Calculated properties

When Cl3 Cs1 Sr1 (R-3, No. 148) is calculated with HSE06, the calculated VBM–CBM gap is 6.53 eV.
When beta-Li<sub>2</sub>BeSiO<sub>4</sub> is calculated with HSE06, the volume per atom is 8.8 A^3/atom. As measured, it has a volume of 8.88 Å³/atom (diffraction).
We ran HSE06 on La1 Na3 O3 (Pm-3m, No. 221) and found that its calculated VBM–CBM gap is 2.33 eV.
When Ge1 O6 Rb2 Te1 (R3, No. 146) is calculated with AFQMC on cohesion (against r²SCAN), the ΔE<sub>coh</sub> (AFQMC − DFT) is 0.00 eV per atom.
When In1 Na1 Sn1 (Pnma, No. 62) is calculated with r2SCAN, the volumetric mass density is 5.06 g/cm^3, the cohesive energy per atom is 2.49 eV per atom and the N(E<sub>F</sub>) is 0.21 per eV per atom.
We ran HSE06 on Ca2H3Br (P-3m1) and found that its calculated VBM–CBM gap is 2.56 eV.
We ran HSEsol on Rb2CuAuI6 (C2/m) and found that its formation enthalpy is -0.76 eV per atom.
We ran HSE06 on Cs1 Mo3 Se3 (P6<sub>3</sub>/m, No. 176) and found that its volumetric mass density is 5.89 g/cm^3. In experiments on Cs1 Mo3 Se3 (P63/m), the density is 6.15 g/cm³ (X-ray density).
When ZrBeC (P-6m2) is calculated with r2SCAN, the formation enthalpy is -0.67 eV per atom.
We ran r²SCAN+rVV10 on C3 N1 (R-3m, No. 166) and found that its volumetric mass density is 2.52 g/cm^3, its energy relative to the most stable decomposition products is 223 meV atom⁻¹ and its cohesive energy per atom is 6.77 eV per atom.
When C2 Eu1 O6 Sr1 (Pm, No. 6) is calculated with r²SCAN+U, with Eu²⁺ and U = 5 eV, the lowest-lying empty 4f level position calculated with r2SCAN + Hubbard U is 12.9 eV and the energy position of the topmost occupied 4f state from r²SCAN+U is 2.1 eV.
We ran r²SCAN+rVV10 on Ba2 Cl1 Ga1 O3 (P4/nmm, No. 129) and found that its volume per atom is 17.4 A^3/atom.
When Ba2 Bi1 I4 Rb3 (P6<sub>3</sub>/mmc, No. 194) is calculated with r2SCAN, the volume per atom is 49.7 A^3/atom.
We ran r2SCAN on Ge2 Mn3 Na3 Te8 (R-3m, No. 166) and found that its formation enthalpy is -0.58 eV per atom.
When Chevrel-phase NaMo<sub>6</sub>Se<sub>8</sub> is calculated with r2SCAN, the volumetric mass density is 6.36 g/cm^3, the energy relative to the most stable decomposition products is 20 meV atom⁻¹, the cohesive energy per atom is 4.38 eV per atom and the N(E<sub>F</sub>) is 0.58 per eV per atom.
When Co2 Mn1 S6 (Pnnm, No. 58) is calculated with PBE, the net magnetic moment μ is 0.11 μB per atom.
When ordered Ba<sub>0.5</sub>Sr<sub>0.5</sub>RuO<sub>3</sub> (I4/mmm, No. 139) is calculated with r2SCAN, the largest atom-resolved magnetic moment is 1.12 μB, the net magnetization is 0.37 T, the magnitude of the spin polarisation of the Fermi-level density of states is 85 % and the energy advantage of parallel spin alignment over the best alternative arrangement is 85 meV per magnetic atom.
We ran r2SCAN on O6 Os1 Tl5 (C2/m, No. 12) and found that its largest atom-resolved magnetic moment is 0.47 μB, its net magnetization is 0.05 T, its magnitude of the spin polarisation of the Fermi-level density of states is 95 % and its energy advantage of parallel spin alignment over the best alternative arrangement is 15 meV per magnetic atom.
We ran r²SCAN+U on Li1 Ni1 O2 (P2<sub>1</sub>/c, No. 14) and found that its volume per atom is 8.4 A^3/atom.
We ran vdW-DF-cx on O5 Pb1 Sb2 Tl2 (Cm, No. 8) (non-spin-polarized) and found that its formation enthalpy is -1.05 eV per atom.
When Li2Mn2O5 (C2/m) is calculated with r²SCAN+U, the volumetric mass density is 4.01 g/cm^3 and the energy relative to the most stable decomposition products is 20 meV atom⁻¹.
When La2 S2 Se1 (Pnma, No. 62) is calculated with r2SCAN, the volumetric mass density is 5.33 g/cm^3, the energy relative to the most stable decomposition products is -9 meV atom⁻¹ and the cohesive energy per atom is 5.73 eV per atom.
When Cr1 Mn1 O4 (Cmcm, No. 63) is calculated with r²SCAN+rVV10, the volume per atom is 11.8 A^3/atom. In the lab, it shows a volume of 12.84 Å³/atom (298 K, diffraction).
When B2 Lu4 O9 (P2<sub>1</sub>/c, No. 14) is calculated with r2SCAN, the formation enthalpy is -3.48 eV per atom.
When Co2 Cs2 O5 (R3m, No. 160) is calculated with r²SCAN+U, the volumetric mass density is 4.01 g/cm^3 and the energy relative to the most stable decomposition products is 111 meV atom⁻¹.
When Mn1 Sb1 Ti1 (F-43m, No. 216) is calculated with r2SCAN, the largest atom-resolved magnetic moment is 3.13 μB, the net magnetization is 0.35 T and the magnitude of the spin polarisation of the Fermi-level density of states is 18 %.
We ran r2SCAN on MnCo2 (P-3m1) and found that its volumetric mass density is 8.08 g/cm^3, its cohesive energy per atom is 4.27 eV per atom and its N(E<sub>F</sub>) is 0.59 per eV per atom.
When ZrBr (P4/nmm) is calculated with PBE, the formation enthalpy is -0.75 eV per atom.
We ran r2SCAN on MgRuVO6 (P-421m) and found that its formation enthalpy is -2.03 eV per atom.
We ran r2SCAN on alpha-ZrNI (Pmmn, No. 59) and found that its formation enthalpy is -1.65 eV per atom.
We ran PBE on Ce1 In1 Rh2 (I4/mmm, No. 139) and found that its volumetric mass density is 9.98 g/cm^3, its energy relative to the most stable decomposition products is -1 meV atom⁻¹, its cohesive energy per atom is 5.16 eV per atom and its N(E<sub>F</sub>) is 1.35 per eV per atom.
When Al2 Ba1 Ge2 (Pnma, No. 62) is calculated with r2SCAN, the volumetric mass density is 4.64 g/cm^3, the energy relative to the most stable decomposition products is -116 meV atom⁻¹, the cohesive energy per atom is 3.89 eV per atom and the N(E<sub>F</sub>) is 0.051 per eV per atom.